Stillinger-Weber (force field) run on Cd3HgSSe3 (R3m) finished: atomic volume = 27 Å³ per atom
DFT (PBEsol) run on B2 MnNi finished: magnetic moment per atom = 2.1 Bohr magnetons per atom
DFT (PBEsol) run on Nb2CN (No. 187), Sb(Nb) defect, x_Sb = 5.56% finished: mean density of states in a window of roughly ±0.4 eV centred on E_F = 0.474 states/eV per atom
DFT-LDA run on AlInAsSb (No. 156), (11-20) surface, 4.3-Å-thick slab finished: ionisation energy = 5.5 eV
PBE0 run on tetragonal ZrOS (P4/nmm), (100) surface, 10.7 Å film finished: E_vac − E_CBM = 3.8 eV
DFT (PBEsol) run on Cd5S2SeTe2 (R3m) finished: atomic volume = 29 Å³ per atom
DFT (PBE) run on Al2CuAg (No. 10), ε_biaxial = +2.4%, strain plane (001) in the ordered-cell basis finished: mean density of states in a window of roughly ±0.4 eV centred on E_F = 0.325 states/eV per atom
DFT (PBEsol) run on cubic barium titanate (No. 221) finished: atomic volume = 13 Å³ per atom [experiment: volume = 13.61 Å³/atom (diffraction)]
DFT (PBE) run on Ga2ZrHf5N2 (No. 8) finished: calculated band-gap energy = 0.0 eV
DFT-LDA run on Ga2BeO4 (No. 11) finished: atomic volume = 11 Å³ per atom
r2SCAN meta-GGA run on PtSn4-type Sn4Ir, (110) surface, 8.5-Å-thick slab finished: work function φ = 4.3 eV
DFT-LDA run on CaC2-type lanthanum dicarbide, (110) surface, 14.0-Å-thick slab finished: work function φ = 2.8 eV
PET-OMat-S (machine-learned potential) run on Nb3TaS8, sheet finished: max. Γ phonon freq. (computed cell) = 373.9 cm^-1
DFT (PBEsol) run on Co2Fe3, (0001) film, approximately 8 Å thick, {111} in cubic notation, with nickel replacing the outermost cobalt finished: magnetic moment per atom = 2.1 Bohr magnetons per atom
DFT (PBE) run on Fe2CaPAs (No. 107), (100) surface, 5.8-Å-thick slab (remark: doubtful) finished: surface energy per unit area = 1.6 J/m²
r2SCAN meta-GGA run on rubidium hexafluoroarsenate (No. 148), (11-20) surface, 3.8-Å-thick slab finished: mean distance to the closest neighbouring atom = 1.885 Å, film thickness measured between the outermost atomic centers = 2.655 Å, separation of the closest pair of atoms = 1.739 Å